Pb3Zn2Se5 in R3m, +2% biaxial strain in the (0001) plane; DD-RSH-CAM; theoretical band gap: 1.3 eV
Zn3STe2 in Imm2; GW (G0W0 from r2SCAN); theoretical band gap: 2.2 eV
tetragonal O3PbTi in P4mm, +2% biaxial strain in the (110) plane; HSE; theoretical band gap: 3.1 eV
Na4BrCl3 in Pm-3m; HSE; theoretical band gap: 6.1 eV
CMgN2 in R-3m; GGA-PBEsol; theoretical band gap: 3.6 eV
AgCl6Cs2Ga in Fm-3m; DSH; theoretical band gap: 3.9 eV
ordered Cs1.5Rb0.5S in P-4m2, at 0.5 GPa; HSE; theoretical band gap: 2.9 eV
Zn5S2Se3 in Imm2, -2.4% uniaxial strain along [010]; AM05; theoretical band gap: 1.5 eV [lab value: ZnS0.4Se0.6 (alloy, F-43m): band gap = 2.83 eV (film, optical transmittance)]
ordered Mg0.5Cd0.5S in R3m, at 3 GPa; HSE; theoretical band gap: 3.1 eV
Ga3Ir2Pd in P4/mmm, +4.5% shear strain between [100] and [001]; v2-sregTM; theoretical band gap: 0.0 eV
MgB2C2 in Pnnm, +1.8% shear strain between [010] and [001]; HSE; theoretical band gap: 2.3 eV
KLiMgS2 in I-4m2; CAM-B3LYP; theoretical band gap: 7.2 eV
AsIrSe in P213; N12; theoretical band gap: 1.4 eV
Sc2Se3 in C2/m; r2SCAN+rVV10; theoretical band gap: 0.9 eV [lab value: Sc2Se3 (Fddd): band gap = 2.13 eV]
AsBi4Ga2In3 in R3m; HISS; theoretical band gap: 0.0 eV
LaN2OTa in Ima2; optB86b-vdW; theoretical band gap: 1.0 eV [lab value: LaN2OTa (perovskite): optical gap = 2.0 eV (powder, from absorption onset wavelength, diffuse reflectance)]
Rh2CuV in Fm-3m, on the lattice of Rh2CuPb; HSE; theoretical band gap: 0.0 eV
BaMnOS in P21/m, +2% biaxial strain in the (010) plane, other dimensions held; HSE; theoretical band gap: 3.2 eV
Al3Bi3Cd2Se3Zn in Cm; HSE; theoretical band gap: 0.3 eV
Cs3InCl6 in R-3; BLYP; theoretical band gap: 3.2 eV
ordered AlAs0.25Sb0.75 in P3m1, +3% uniaxial strain along [0001]; HSE; theoretical band gap: 0.9 eV
Heusler NbNi2Ga in Fm-3m; r²SCAN; theoretical band gap: 0.0 eV [lab value: band gap = 0 eV (Heusler, a metal, no gap)]
ScSi2 in Cmcm; r2SCAN+SOC; theoretical band gap: 0.0 eV
Al3N4Y in I-42m, on the lattice of YGa3N4; DD-r2SCANH+SOC; theoretical band gap: 4.2 eV
C2CdSnTi4 in P-6m2; rev-vdW-DF2; theoretical band gap: 0.0 eV
Ge2MgO5 in Cmcm; DFT-LDA; theoretical band gap: 2.5 eV
BGaP2 in R3m, +3% uniaxial strain along [1-100], other dimensions held; HSE03; theoretical band gap: 0.9 eV
Te2SbAsI2 in Pm; rVV10; theoretical band gap: 0.7 eV
GeNbTa in Fmmm, +1% uniaxial strain along [001]; HSE; theoretical band gap: 0.0 eV
Au2P2Se3S in P1; HISS (remark: doubtful); theoretical band gap: 0.4 eV
As3I4PTe4 in P3m1; HSE06+D3(BJ); theoretical band gap: 1.4 eV
ordered Mg0.5Hg0.5S0.25Se0.75 in P3m1; HSE; theoretical band gap: 1.0 eV